Calculated properties

Crystal	Symmetry	Case	Functional	Remark	Result	experiment
In2Pb3Te3I2	Cmcm, no. 63	-	DFT (r2SCAN)	-	mean atomic volume 44 Å^3/atom	-
TiAg2Te3	C2/m, no. 12	-	r2SCAN+rVV10	-	theoretical E_gap 0.0 eV	-
FePd3	P4/mmm	(100) surface	DFT (r2SCAN)	-	workfunction 4.5 eV	-
Zr3AsN3	C2/m	-	DFT (r2SCAN)	-	crystallographic density Dx 5.72 g/cm³; ΔE vs. competing phases 11 meV per atom; atomization energy per atom 6.56 eV per atom	-
TiO4Te	Pnma, no. 62	-	hybrid DFT (HSE06)	-	theoretical E_gap 3.6 eV	-
Cd4ZnTe5	R3m	-	DD-r2SCANH with spin-orbit coupling	-	theoretical E_gap 1.6 eV	Cd4ZnTe5 (alloy, F-43m): band gap = 1.57 eV (300 K, optical transmission cut-on)
In2Tl2K2RbI7	I4/mmm, no. 139	-	hybrid DFT (HSE06)	-	formation energy per atom -1.1 eV per atom	-
Ba3SbBO3	P6_3/mmc, no. 194	-	r2SCAN+rVV10	-	crystallographic density Dx 5.04 g/cm³; ΔE vs. competing phases -47 meV per atom; atomization energy per atom 5.61 eV per atom	-
WInO4	Cmmm, no. 65	-	r2SCAN+U	-	formation energy per atom -2.1 eV per atom	-
Hf4AsN4Te	Cmmm	(001) surface	DFT (r2SCAN)	-	E_surf 0.1 J/m^2	-
PbHf15O32	P1	-	DFT (r2SCAN)	-	bulk modulus B0 197 GPa	-
Ta7Cu3O19	P6_3/m, no. 176	(10-10) surface	DFT-PBEsol	-	E_surf 1.1 J/m^2	-
zircon VLuO4	-	-	r2SCAN (on a learned potential's structures, which DFT didn't relax again where its forces were small, with any size correction from that potential's own relaxations)	-	interstitial Cu migration barrier along the lowest-energy path 0.12 eV	-
Y4As2Se3	C2/m, no. 12	V(Se)[0] defect, Se-rich conditions	DFT (r2SCAN)	-	ΔEf 3.6 eV	-
Sn3Al2Ir3Ru3Ta5Li2	Imm2, no. 44	(001) surface	DFT (r2SCAN)	may be polar	E_surf 2.2 J/m^2	-
CsSc4FeOsTe2	Cmmm	-	DFT (r2SCAN)	-	crystallographic density Dx 5.37 g/cm³; ΔE vs. competing phases 191 meV per atom; atomization energy per atom 4.44 eV per atom; Fermi-level density of states 0.20 per eV per atom	-
GaCdYGe	P-3m1, no. 164	(0001) surface	DFT (r2SCAN)	-	workfunction 3.9 eV	-
MgLu4Cs2Te8	Pmma, no. 51	-	r2SCAN+rVV10	-	shear modulus 22 GPa; Young's modulus (Y) 55 GPa	-
HgAgNb	Cmme, no. 67	(001) surface	DFT (r2SCAN)	-	workfunction 4.3 eV	-
CaLa2NiO6	P21/c	-	DFT (r2SCAN)	-	total magnetic moment per atom 0.0 Bohr magnetons per atom	-
Cs4Ge4Ta2O15	R-3m, no. 166	-	DFT (r2SCAN)	-	formation energy per atom -2.2 eV per atom	-
garnet-type Lu2Ca3Ge3O12	-	-	DFT (r2SCAN)	-	shear modulus 60 GPa; Young's modulus (Y) 154 GPa	-
TaSbO4F2	P-1, no. 2	-	hybrid DFT (HSE06)	-	theoretical min. direct gap 5.20 eV	-
BiBO3	P2_1/c, no. 14	-	HSE06 with spin-orbit coupling	-	theoretical E_gap 4.0 eV	-
SnThLiP3	P-3m1, no. 164	elements: metals	r2SCAN+rVV10	-	lowest E_f (antisite pair) 2.13 eV	-
AlGaZnHf	Pmmm, no. 47	-	RPA on RPBE's orbitals, for r2SCAN's lowest face	-	γ_RPA 1.57 J/m^2	-
Zn3Ta4O13	P-1	-	DFT (r2SCAN)	-	crystallographic density Dx 8.14 g/cm³; ΔE vs. competing phases 34 meV per atom; atomization energy per atom 6.30 eV per atom	-
Ga2SiSe	I-42d, no. 122	-	hybrid DFT (HSE06)	-	total magnetic moment per atom 0.0 Bohr magnetons per atom	-
FeZn3O4	Pmn2_1, no. 31	-	r2SCAN+U	-	bulk modulus B0 145 GPa	-
RhPdTe2	P-3m1, no. 164	-	DFT (r2SCAN)	-	formation energy per atom -0.4 eV per atom	-
WTa4GeB2	I4/mcm, no. 140	(103) surface	DFT (r2SCAN)	-	E_surf 3.2 J/m^2	-
TiY3O6	Ia-3, no. 206	V(Ti)[0] defect, Ti-rich conditions	r2SCAN+U	-	ΔEf 3.0 eV	-